DFT results

- potassium triiodomercurate in Pna21: r2SCAN+rVV10 first-order pressure coefficient of the electronic gap -1.6 meV/GPa, calculated band gap volume deformation potential 0.02 eV, calculated derivative of the smallest direct gap with respect to ln V 0.02 eV, B 12.0 GPa
- RbZn2AsH2 in Cmcm: DFT (r2SCAN) formation energy from the elements -0.27 eV/atom
- Pd4AgAu3 in P2/m: DFT (r2SCAN) stiffness coefficient c46 -2.5 GPa
- TlAlW2O8 in P-3m1: DFT (r2SCAN) energy above the hull (EAH) 18 meV per atom, E_coh 6.06 eV/atom, mass density 6.07 g/cc, formation energy with SOC -2.339 eV/atom
- KCd(NO2)3 in R3: DFT (r2SCAN) bulk modulus B 35 GPa
- C15H17FeI2N2O3 in P-1: r2SCAN+rVV10 principal EFG component Vzz at the Fe site 3.06 ×10²¹ V/m², iron electric field gradient (EFG) asymmetry parameter 0.77
- K3Pr2DyS6 in C2/m: r2SCAN+rVV10 (remark: 4f levels left out) energy above the hull (EAH) 5 meV per atom, mass density 3.85 g/cc
- Na2LiNpI6 in R3: r2SCAN+rVV10 shifted to the HSE06 gap refractive index at 589 nm (E ⊥ c) 1.93, index of refraction for c-polarized light (589 nm) 1.96
- NaCuCdS2 in P3m1: DFT (r2SCAN) mh (∥ ab) 0.43 m_e
- YMgPtZn in F-43m: DFT (r2SCAN) Y 4d contribution to N(EF) in states per eV per Y atom 0.98, Pt 5d contribution to N(EF) in states per eV per Pt atom 0.21, Zn 3d contribution to N(EF) in states per eV per Zn atom 0.011
- Tl2USnSe4 in P2/m: r2SCAN+rVV10 magnetic moment at the U site 2.02 μ_B
- Ra2MnPaO6 in I4/mmm: r2SCAN+U volume per atom 15.6 Å3/atom
- Ca2Pd3Ga4 in Fmmm: DFT (r2SCAN) imaginary part of the interband dielectric function at 3 eV 7.3, imaginary part of the interband dielectric function at 5 eV 5.8
- Sc6Au5In in Immm: DFT (r2SCAN) Sc 3d contribution to N(EF) in states per eV per Sc atom 0.77, Au 5d contribution to N(EF) in states per eV per Au atom 0.091, In 5s contribution to N(EF) in states per eV per In atom 0.033, In 5p contribution to N(EF) in states per eV per In atom 0.37
- Y2MgRh4Ga3 in P-4m2: DFT (r2SCAN) worst-axis resistivity scaling figure of merit ρ0 × λ 20.8 ×10⁻¹⁶ Ω m²
- YAgInSn in Pmmm: DFT (r2SCAN) imaginary part of the interband dielectric function at 3 eV 10, imaginary part of the interband dielectric function at 5 eV 6.8
- η-Ti3N2: DFT (r2SCAN) bare Drude plasma energy 2.83 eV, minimum unscreened ħω_p over polarizations 2.53 eV, lowest plasmon excitation energy 13.21 eV, −Re(ε)/Im(ε) at a wavelength of 633 nm 0.10, total solar absorptance of an opaque surface 41 %, T_lum (film thickness 10 nm) 24 %
- Cu7Ag in C2/m: DFT (r2SCAN) per-atom electron population of the occupied Cu(3d) states 9.8, band center ε_3d − EF of occupied Cu states -2.92 eV, per-atom electron population of the occupied Ag(4d) states 9.8, band center ε_4d − EF of occupied Ag states -5.42 eV
- CaAgGaF6 in P-31c: DFT (r2SCAN) principal EFG component Vzz at the Ag site 2.33 ×10²¹ V/m², silver electric field gradient (EFG) asymmetry parameter 0.00, principal EFG component Vzz at the Ca site 3.32 ×10²¹ V/m², calcium electric field gradient (EFG) asymmetry parameter 0.00, magnitude of the Ca quadrupole coupling constant 3.28 MHz, highest nuclear quadrupole resonance frequency of calcium 0.702 MHz
- Ti2Mn in Cmcm: DFT (r2SCAN) minimum titanium–manganese bond distance d_min 2.44 Å
- Rb2PaMoO6 in I4/mmm: DFT (r2SCAN) principal EFG component Vzz at the Rb site -1.80 ×10²¹ V/m², rubidium electric field gradient (EFG) asymmetry parameter 0.00, magnitude of the Rb quadrupole coupling constant 5.81 MHz, highest nuclear quadrupole resonance frequency of rubidium 2.90 MHz, principal EFG component Vzz at the Mo site -4.83 ×10²¹ V/m², molybdenum electric field gradient (EFG) asymmetry parameter 0.00
- Ti3Ir2In3 in P-62m: DFT (r2SCAN) imaginary part of the interband dielectric function at 0.5 eV 33, imaginary part of the interband dielectric function at 0.75 eV 58, imaginary part of the interband dielectric function at 1 eV 54, imaginary part of the interband dielectric function at 1.25 eV 42, imaginary part of the interband dielectric function at 1.5 eV 43, imaginary part of the interband dielectric function at 2 eV 24
- Y-123 (yttrium barium copper oxide): DFT (r2SCAN) shear modulus μ 65.3 GPa, Young's modulus of elasticity 167 GPa, transverse contraction ratio 0.28, mass density 6.43 g/cc, B 121 GPa, universal anisotropy 0.49 [measured: shear modulus = 63.09 GPa (powder, 0 K, ultrasonic pulse-echo), Young's modulus = 182 GPa (orthorhombic, 300 K, self-flux grown, AFM force spectroscopy), Poisson's ratio = 0.21 (ceramic, oxygen content 7-x), density = 6.4 g/cm³ (single crystal), bulk modulus = 125 GPa (adiabatic; optimal oxygen content, O7-δ)]
- SrLa14Y in P4/mmm: DFT (r2SCAN) Sr 4d contribution to N(EF) in states per eV per Sr atom 0.52, La 5d contribution to N(EF) in states per eV per La atom 0.96, La 4f contribution to N(EF) in states per eV per La atom 0.11, Y 4d contribution to N(EF) in states per eV per Y atom 1.20